Simulation summary

When PbTiO₂Te (P4/mmm, no. 123) is calculated with r2SCAN, the average volume per atom is 18.6 Å³/atom. When Ga₂GeSiO₇ (Cm, no. 8) is calculated with LDA (remark: doubtful: it includes the strain energy of another functional's geometry), the enthalpy of formation is -2.28 eV atom⁻¹. We ran SCAN on PtZnO₂ (P4/nmm, no. 129) (-1.5% biaxial strain in the (001) plane) (remark: doubtful) and found that its conduction-band effective mass is 0.27 m₀. We ran r2SCAN on Rb₂CrW₃O₁₂ (C2/m, no. 12) and found that its largest single-site spin moment (m_max) is 1.990 μB. We ran r2SCAN on TiNb₂TaO₈ (Pm, no. 6) (+0.8% biaxial strain in the (010) plane) and found that its unit-cell edge length a is 4.868 angstrom, its length of lattice vector b is 2.937 angstrom, its c is 9.765 angstrom, its mass density is 6.455 g/cm3, its nearest-neighbor distance averaged over all atoms is 1.972 angstrom and its minimum distance from Ta to its nearest neighbors is 1.993 angstrom. We ran PBEsol on cubic antiperovskite Ca₃PbO and found that its speed of sound (longitudinal, polycrystalline) is 4.853 km/s, its transverse elastic wave velocity in the polycrystal is 3.055 km/s and its Debye temperature from elastic wave velocities is 356.4 K. We ran r2SCAN on Ti₄Co₅Ni (P4/mmm, no. 123) (+1% biaxial strain in the (110) plane) (remark: doubtful) and found that its E_strained − E_unstrained is 2.401 meV atom⁻¹ and its average of the two in-plane principal stresses (tension taken as positive) is 3.164 GPa. When ordered PdSn₀.₅Ge₀.₅ (Pmn2₁, no. 31) (-1% uniaxial strain along [100]) is calculated with rVV10, the computed band gap is 0.00 eV. When ordered Sn₀.₅Si₀.₅O₂ (P2₁/c, no. 14) (at 4 GPa) is calculated with PET-MAD-S 1.6 (machine-learned potential), the average volume per atom is 9.6 Å³/atom. We ran PBEsol on Ba₂F₂ClI (P4mm, no. 99) (+1% uniaxial strain along [110], other dimensions held) and found that its E_strained − E_unstrained is 0.478 meV atom⁻¹ and its σ_uniaxial (tensile > 0) is 0.579 GPa. When Heusler MnRh₂Ge is calculated with AM05, the net magnetic moment μ is 1.16 μB per atom. Experiment gives it a saturation moment per atom of 1.155 μB (saturation magnetisation). We ran r2SCAN+rVV10 on Sr2CuTeO6 (I4/m) and found that its average volume per atom is 12.4 Å³/atom. Experimentally, it has a volume of 12.49 Å³/atom (diffraction). When LaPd₂Si₂ (I4/mmm, no. 139) is calculated with PBE, the ρ0λ along c is 8.570 10⁻¹⁶ Ω m². We ran SCAN on VIr3 (Pm-3m) (on the lattice of VPt3) and found that its DOS near EF (about ±0.2 eV) is 0.494 states/eV per atom and its average vF is 5.022 10⁵ m/s. When Hf₂Ta (P3̄m1, no. 164) is calculated with LDA (remark: doubtful: it includes the strain energy of another functional's geometry), the enthalpy of formation is 0.23 eV atom⁻¹. We ran GW (G0W0 from PBE) on sphalerite (ZnS) (-2.4% uniaxial strain along [110]) and found that its computed direct gap Eg,dir is 3.052 eV. As measured, unstrained ZnS (zincblende, F-43m) has a band gap of 3.68 eV (300 K). We ran PBE on MnLaYO₄ (I4mm, no. 107) (on the lattice of MgLaYO4) and found that its DOS near EF (about ±0.2 eV) is 0.382 states/eV per atom, its electron spin polarization in an energy window around EF is -54.91 % and its largest single-site spin moment (m_max) is 3.445 μB. When MgHg2SeTe2 (P3m1) is calculated with HSEsol, the computed band gap is 0.00 eV. When ScInYN3 (P-3m1) is calculated with PBE, the conduction-band effective mass is 0.35 m₀. When NaZn₂Ge₂ (I4/mmm, no. 139) (+2% uniaxial strain along [001]) is calculated with r2SCAN, the average volume per atom is 19.0 Å³/atom. When rhombohedral BaTiO₃ (-1.2% uniaxial strain along [1-100]) is calculated with SevenNet-l3i5 (machine-learned potential), the average volume per atom is 13.5 Å³/atom. As measured, unstrained BaTiO3 (R3m) has a volume of 12.85 Å³/atom (diffraction). When bcc Fe is calculated with optB86b-vdW, the net magnetic moment μ is 2.13 μB per atom. When it is measured, the saturation moment per atom is 2.2 μB (bcc, 0 K). We ran PBE on Zn2PCl (P-4m2) (on the lattice of Ni2PCl) (remark: without LO-TO splitting) and found that its top zone-centre optical mode is 461 cm-1. When Bi₂FeGaO₆ (R3, no. 146) is calculated with r2SCAN, the net magnetic moment μ is 0.50 μB per atom.